Calculated properties

Hg₂WO₄ (mercurous tungstate) (#139) was studied in PBEsol, where its calculated band gap equals 0.00 eV. Within PBE0@PBE, CaMg₂Bi₂ (#164) (on the lattice of CaMg2Sb2) is found to have a calculated band gap of 1.87 eV. Within PBEsol, Tl6Sb5Bi (P-4m2) (on the lattice of In6Sb5Bi) is found to have a calculated band gap of 0.00 eV. zinc-blende boron phosphide (#216) was studied in GW (G0W0 from PBE), where its calculated band gap equals 1.92 eV. In experiments on it, the band gap is 2.0 eV (zinc blende). ordered LiBr₀.₅I₀.₅ (#160) was studied in PBE, where its calculated band gap equals 4.04 eV. ordered Sc₀.₇₅Al₀.₂₅N (#215) (+0.75% uniaxial strain along [110]) was studied in GW (G0W0 from PBE), where its calculated band gap equals 3.48 eV. Within HSE06@PBE, theta-alumina (at 5 GPa) is found to have a calculated band gap of 6.61 eV. As measured, Al2O3 (θ, C2/m) at ambient pressure has a band gap of 7.4 eV. Ga2Al2PN3 (Amm2) (Amm2 order) was studied in PBE, where its calculated band gap equals 0.00 eV. Within LDA, NbRu₂Al (#123) (+2.4% uniaxial strain along [100]) is found to have a calculated band gap of 0.00 eV. VMo₃Se₈ (#44) was studied in rev-vdW-DF2, where its calculated band gap equals 0.00 eV. Within PBEsol, ScCrFeCoO₆ (#146) (remark: doubtful: the gap is so narrow that the bands may be crossed or inverted) is found to have a calculated band gap of 0.11 eV. Within HSE06, In₆As₅N (#157) (-1.2% biaxial strain in the (0001) plane) is found to have a calculated band gap of 0.00 eV. Within PBEsol, HfMoN₂ (#174) (+2% uniaxial strain along [0001]) is found to have a calculated band gap of 0.00 eV. IrCo₂Al (#71) (-1.5% uniaxial strain along [100]) was studied in LDA, where its calculated band gap equals 0.00 eV. ilmenite zinc metastannate was studied in HSE06@PBE, where its calculated band gap equals 3.24 eV. Experimentally, it has a band gap of 3.7 eV (powder, optical absorption). Within PBEsol, TiTa₂NbC₄ (#160) (-1% biaxial strain in the (0001) plane) is found to have a calculated band gap of 0.00 eV. Within SCAN, h-scandium nitride is found to have a calculated band gap of 0.85 eV. When ScN (rock salt, Fm-3m) is measured, the band gap is 1.2 eV (ARPES). ordered MgS₀.₅Se₀.₅ (#156) (-1% uniaxial strain along [0001]) was studied in LDA, where its calculated band gap equals 2.67 eV. Within B3LYP, K2PbSnBr6 (P4/mmm) (at 1 GPa) is found to have a calculated band gap of 1.64 eV. AgCuIn₂ (#25) (at 16 GPa) was studied in LAK, where its calculated band gap equals 0.00 eV. ordered Hg₃P₀.₅As₀.₅ (#187) was studied in PBE+D3(BJ), where its calculated band gap equals 0.00 eV. Within PBEsol, FePd₃ (#221) (on the lattice of FeNi3) is found to have a calculated band gap of 0.00 eV. Experiment gives unstrained FePd3 (Fm-3m) a band gap of 0 eV (a metal, no gap). InNbO₄ (indium niobate) (#65) (at 15 GPa) was studied in WC, where its calculated band gap equals 2.03 eV. HfSe₂ (hafnium diselenide) (#205) was studied in HSE06, where its calculated band gap equals 0.59 eV. Experimentally, HfSe2 (P-3m1) has a band gap of 1.13 eV. CuSb₄AlTe₈ (#12) (+1% uniaxial strain along [010]) was studied in rev-vdW-DF2, where its calculated band gap equals 0.00 eV. ordered In₀.₅Ga₀.₃₇₅Al₀.₁₂₅N (#156) was studied in vdW-DF-cx (remark: doubtful: the gap is so narrow that the bands may be crossed or inverted), where its calculated band gap equals 0.11 eV. zinc-blende AlAs (F-43m) (+1.5% biaxial strain in the (001) plane) was studied in LDA, where its calculated band gap equals 1.40 eV. When unstrained AlAs (F-43m) is measured, the band gap is 2.2 eV (298 K). Within PBE0, TiF₂Cl₂ (#65) (-0.5% biaxial strain in the (010) plane) is found to have a calculated band gap of 3.28 eV. Within PBE, PbSrNF (#160) is found to have a calculated band gap of 1.54 eV. MgY₄ScOs₂ (#166) was studied in PBEsol, where its calculated band gap equals 0.00 eV. CdZnO2 (R3m) (+1% biaxial strain in the (0001) plane, other dimensions held) was studied in PBE (remark: doubtful: so small a gap may close between the k-points), where its calculated band gap equals 0.07 eV. Ga₂AlAs₃ (#44) (+0.8% biaxial strain in the (001) plane) was studied in PBEsol, where its calculated band gap equals 0.75 eV.